Simulation summary

We ran HSE06+D3 on monoclinic YLuTl₂O₄ (P2/m) and found that its net magnetic moment μ is 0.00 μB/atom.
We ran HSE06 on trigonal ZrLi₂Br₆ (P-31c) and found that its calculated band-gap energy is 3.64 eV.
We ran r2SCAN on tetragonal Al₈Re₄La (I4/mmm) and found that its formation energy per atom is -0.38 eV per atom.
When Sr3Tm2O6 (R-3c) is calculated with HSE06 (remark: 4f moments left out), the net magnetic moment μ is 0.00 μB/atom.
We ran r2SCAN on Mn2CrTaO6 (R3) and found that its net magnetic moment μ is 0.00 μB/atom.
We ran r2SCAN+rVV10 on delta-SnAu and found that its bulk modulus is 92 GPa.
When orthorhombic Au₂Gd (Fddd) is calculated with r2SCAN, the site magnetic moment (max.) is 7.12 Bohr magnetons, the saturation magnetization is 1.31 T, the spin polarization ratio at the Fermi energy (absolute value) is 14 % and the FM stabilisation energy against the most favourable competing order is 10.7 meV per magnetic atom.
When tetragonal Co₂LiO₄ (I4₁/amd) is calculated with r2SCAN+U, the net magnetic moment μ is 0.00 μB/atom.
When Li2VCl4 (Imma) is calculated with r2SCAN+rVV10, the formation energy per atom is -1.96 eV per atom.
When Cs2NaSb (P63/mmc) is calculated with r2SCANh, the cell volume per atom is 45.8 Å³ per atom.
We ran r2SCAN on tetragonal FeNiBa₂O₆ (P4/mmm) and found that its calculated band-gap energy is 0.00 eV.
We ran LDA on Na2LiAlH6 (Fm-3m) (compare: elements) and found that its volume in the local-density approximation is 9.19 Å³ per atom and its formation energy in the local density approximation is -0.337 eV per atom.
When hexagonal RuThP (P6₃/mmc) is calculated with PBEsol, the formation energy per atom is -1.05 eV per atom.
When monoclinic NaH₄BO₄ (Cc) is calculated with DD-r2SCANH, the calculated band-gap energy is 9.80 eV.
We ran r2SCAN+rVV10 on orthorhombic InAuP₂ (C222₁) and found that its bulk modulus is 56 GPa.
We ran r2SCAN on tetragonal Fe₄Ta₇Si₂C₇ (I4mm) and found that its cell volume per atom is 11.3 Å³ per atom.
We ran r2SCAN+rVV10 on RbK5S3 (I-4m2) and found that its density is 2.04 g cm⁻³, its energy relative to the most stable decomposition products is 12 meV per atom and its cohesive energy (E_coh) is 2.89 eV per atom.
We ran r2SCAN on orthorhombic FeCuK₄S₄ (I222) and found that its site magnetic moment (max.) is 3.55 Bohr magnetons, its saturation magnetization is 0.00 T and its FM stabilisation energy against the most favourable competing order is -5 meV per magnetic atom.
When orthorhombic AlLiC (Pnma) is calculated with HSE06, the calculated minimum vertical gap between the valence and conduction bands is 1.66 eV.
We ran r2SCAN+rVV10 on trigonal K₂TeSe (P3m1) and found that its formation energy per atom is -1.04 eV per atom.
We ran the learned potential PET-MAD, at its own relaxed structure and not DFT's on YAlO3 (R-3) and found that its MLIP-relaxed volume is 11.31 Å³ per atom, its ML-potential energy of formation for structures optimised with the same potential is -3.458 eV per atom and its ΔE_MLIP vs. competing phases (all phases MLIP-relaxed) is 194 meV per atom. When YAlO3 (P63/mmc) is measured, the volume is 12.34 Å³/atom (diffraction). When YAlO3 (perovskite, Pnma) is measured, the formation enthalpy is -1813.4 kJ/mol (298 K).
When hexagonal Al₃PdSc₂ (P6₃/mmc) is calculated with r2SCAN (remark: the magnetic order is undecided), the net magnetic moment μ is 0.17 μB/atom.
We ran r2SCAN+D4 on triclinic N₂S₃O·H₂O (P1) and found that its formation energy per atom is -0.26 eV per atom.
We ran r2SCAN on orthorhombic PtKO₂ (Cmcm) and found that its site magnetic moment (max.) is 0.26 Bohr magnetons, its saturation magnetization is 0.00 T and its FM stabilisation energy against the most favourable competing order is -22.3 meV per magnetic atom.
We ran r2SCAN on CaF2 (P-62m) (no spin) and found that its formation energy per atom is -4.20 eV per atom. As measured, CaF2 (fluorite, Fm-3m) has a formation enthalpy of -291.5 kcal/mol.
We ran r2SCAN+rVV10 on orthorhombic BaF2 (Pnma) and found that its bulk modulus is 66 GPa. Experimentally, BaF2 (Pnma) has a bulk modulus of 79 GPa (PbCl2 type).
When hexagonal MnSb is calculated with PBE, the cell volume per atom is 20.3 Å³ per atom. Measurements on it find a volume of 21.57 Å³/atom (diffraction).
We ran HSE06 on tetragonal TiFeCu₂S₄ (P-4m2) and found that its site magnetic moment (max.) is 3.78 Bohr magnetons and its saturation magnetization is 0.00 T.
We ran PBE on monoclinic ErB₃O₆ (P2₁) and found that its formation energy per atom is -2.69 eV per atom.
We ran r2SCAN+D4 on α-P₄S₄ (C2/c) and found that its cell volume per atom is 23.4 Å³ per atom. In experiments on it, the volume is 23.57 Å³/atom (diffraction).
We ran PBE on tetragonal Ru₂CsP₂ (I4/mmm) and found that its cell volume per atom is 23.3 Å³ per atom.
We ran r2SCAN on BaMn4Sn2 (P42/mnm) and found that its density is 6.11 g cm⁻³, its energy relative to the most stable decomposition products is 111 meV per atom, its cohesive energy (E_coh) is 3.27 eV per atom and its DOS at EF is 0.25 per eV per atom.